Computed values

MgY₂Al₇ (space group P4̄m2) by LDA → volume 19.6 Å³ per atom
cesium auride (CsAu) (space group Fm3̄m) by r2SCAN → volume 48.2 Å³ per atom [experiment: CsAu (Pm-3m): volume = 38.71 Å³/atom (diffraction)]
TiZrAg (space group I4mm) by LDA → volume 18.0 Å³ per atom
MgTiRhGa (space group F4̄3m) by PET-OMAD-S (machine-learned potential) → volume 14.8 Å³ per atom